## Au$_{3}$Ge (space group #221)
vdW-DF3-opt2 results
electronic DOS in a window of about ±0.2 eV centered on the Fermi energy: 0.283 states/eV per atom

## Ca$_{2}$CdO$_{3}$ (space group #71)
hybrid DFT (HSE06) results
volume: 14.4 Å³ per atom

## YNb$_{2}$Ni$_{2}$ (space group #139)
hybrid DFT (HSE06) results
formation energy: 0.01 eV/atom

## Nb2TaMo (space group Pmmm), on the lattice of Nb2WMo
PET-OMAD-S (machine-learned potential) results
lowest Γ-point phonon frequency excluding acoustic modes (imaginary reported as negative): 133.7 cm⁻¹

## silver aluminum disulfide (space group #156)
hybrid DFT (HSE06) results
theoretical minimum direct energy gap: 2.959 eV
measured: AgAlS2 (I-42d): band gap = 3.13 eV (single crystal, room-temperature gap)

## SrRhSn (space group #129)
hybrid DFT (HSE06) results
electronic DOS in a window of about ±0.2 eV centered on the Fermi energy: 0.498 states/eV per atom
G$_{VRH}$: 31.88 GPa
Young's modulus (Voigt–Reuss–Hill average): 79.56 GPa
C$_{11}$: 115.9 GPa
C$_{12}$: 44.49 GPa
C$_{13}$: 30.23 GPa

## Ir$_{2}$CuAl (space group #123)
DFT (PBEsol) results
remark: without LO-TO splitting
highest Γ-point phonon frequency: 323 cm⁻¹

## Ca$_{4}$AsP$_{11}$ (space group #1)
PET-OMat-S (machine-learned potential) results
bulk elastic modulus: 33 GPa

## TiPt$_{4}$Al (space group #65), (001) biaxial strain, ε$_{∥}$ = +3%, ε$_{⊥}$ = 0
hybrid DFT (HSE06) results
electronic DOS in a window of about ±0.2 eV centered on the Fermi energy: 0.359 states/eV per atom
strain energy: 34.86 meV per atom
average in-plane stress (tensile positive): 11.32 GPa

## Rb$_{2}$NaTa$_{3}$O$_{9}$ (space group #164)
hybrid DFT (HSE06) results
ρ: 7.629 g/cm³
mean nearest-neighbour (NN) spacing: 2.162 Å
a-axis lattice constant: 5.657 Å
cell length c: 6.916 Å
mean distance d$_{avg}$ of the 12 nearest atoms from the Rb site: 2.835 Å

## Ag2SiS3 (space group Cc), at 2 GPa
hybrid DFT (HSE06) results
theoretical minimum direct energy gap: 2.612 eV

## YSCl (space group Pmmn)
rVV10 results
volume: 26.7 Å³ per atom